First-principles data

compound & space group & case & lab value & method & volume [Å³/atom] \\
\hline
LiSe$_{2}$Y & No. 123 & - & - & TPSS & 23 \\
AlAs$_{3}$B$_{2}$InP & No. 8 & - & - & DFT-LDA & 18 \\
CdCu$_{2}$S$_{4}$Si & No. 31 & under 5 GPa pressure & CdCu2S4Si (Pmn21) at ambient pressure: volume 19.24 Å³/atom (diffraction) & MACE-MPA-0 (machine-learned potential) & 19 \\
BeHg$_{2}$MgS$_{4}$ & No. 121 & - & - & HSE06 hybrid DFT & 22 \\